Simulation summary

We ran SevenNet-0 (machine-learned potential) on D019 Fe3Sn ([11-20]–[0001] shear strain: +1.8%) and found that its strain-induced change in total energy is 0.469 meV per atom and its shearing stress (τ) is 0.597 GPa.

We ran DFT (PBEsol) on NiAu3 (P4/mmm) and found that its lowest optical phonon frequency at Γ (imaginary shown as negative) is 75.76 1/cm.

When Al2B (R-3m) is calculated with DFT (PBEsol), the mean density of states in a window of roughly ±0.2 eV centred on EF is 0.270 states/eV per atom, the directionally averaged bare plasma frequency is 9.280 eV, the unscreened plasma energy in the basal plane is 9.511 eV, the Drude plasma energy ħω_p along the c axis is 8.801 eV, the product of resistivity and electron mean free path, averaged over directions is 7.357 10⁻¹⁶ Ω m² and the basal-plane ρλ is 7.088 10⁻¹⁶ Ω m².

When ordered Nb0.5Ta0.5Mo2 (Cmmm) is calculated with r2SCAN meta-GGA, the cell volume per atom is 16 Å3/atom.

We ran r2SCAN meta-GGA on Cs2Li4Br5Cl (I-42m) (P = 1 GPa) (remark: without LO-TO splitting) and found that its highest optical phonon frequency at Γ is 398 1/cm.

We ran MACE-MPA-0 (machine-learned potential) on Ba3Lu2O7 (I4/mmm) and found that its bulk modulus B is 86 GPa.

When HgTe (Pmmn) is calculated with DFT (PBEsol), the bulk modulus B is 18 GPa. As measured, HgTe (zincblende, F-43m) has a bulk modulus of 43 GPa.

We ran DFT (PBEsol) on NbPt2 (I4/mmm) and found that its formation energy is -0.7 eV per atom.

We ran rVV10 on ordered WS1.25Se0.75 (P3m1) and found that its lowest optical phonon frequency at Γ (imaginary shown as negative) is 15.58 1/cm.

We ran SCAN on NiCu2 (P-3m1) (+2.25% uniaxial strain along [11-20]) and found that its calculated Eg is 0.0 eV.

When Zr3Ti3Ge2As (P-62m) (+2% biaxial strain in the (0001) plane) is calculated with r2SCAN meta-GGA (remark: doubtful), the strain-induced change in total energy is 9.399 meV per atom.

We ran r2SCAN+SOC on ordered InP0.6As0.4 (C2) and found that its cell volume per atom is 27 Å3/atom.

When sodium antimony disulfide (R3m) is calculated with r2SCAN meta-GGA, the formation energy is -0.7 eV per atom.

We ran DFT (PBEsol) on Mg3AlGaS6 (R3m) and found that its bulk modulus B is 67 GPa.

We ran DFT (PBEsol) on MgHg2Se2Te (Imm2) and found that its cell volume per atom is 30 Å3/atom.

We ran r2SCAN meta-GGA on red lead (Pbam) (-0.75% (100) biaxial strain) and found that its calculated Eg is 1.4 eV. As measured, unstrained Pb3O4 (P42/mbc) has a band gap of 2.1 eV (diffuse reflectance spectroscopy).

We ran DFT (PBEsol) on Sc2FeRuIn2 (Amm2) (+3.6% strain applied along the [100] axis) and found that its calculated Eg is 0.0 eV.

We ran DFT (PBEsol) on Cd2MgHg2ZnS6 (Cm) (-3% (001) biaxial strain) (remark: doubtful) and found that its ⟨ε∞⟩ is 6.904 and its isotropically averaged refractive index n(λ → ∞) is 2.627.

When Ca3Ta2O8 (R-3m) is calculated with DFT (PBEsol), the formation energy is -3.0 eV per atom.

When Cd4Hg2S4TeSe (P1) is calculated with MACE-MPA-0 (machine-learned potential), the cell volume per atom is 29 Å3/atom.

When NiSn3Pb (C2221) is calculated with r2SCAN meta-GGA (remark: doubtful: the cell and its end members may not have kept one structure), the mixing energy relative to NiSn4 and NiPb4 in the I4/mmm structure is 11.12 meV per atom.

We ran HSE06 hybrid DFT on fluorite-type platinum dialuminide (+2.4% strain applied along the [111] axis) and found that its cell volume per atom is 17 Å3/atom. In experiments on unstrained PtAl2 (Fm-3m), the volume is 17.20 Å³/atom (diffraction).

When LaPtIn3 (I4mm) (-2% biaxial strain in the (001) plane) is calculated with HSE06 hybrid DFT, the cell volume per atom is 25 Å3/atom.

When K3ClI2 (P-3m1) is calculated with HSE06 hybrid DFT, the cell volume per atom is 41 Å3/atom.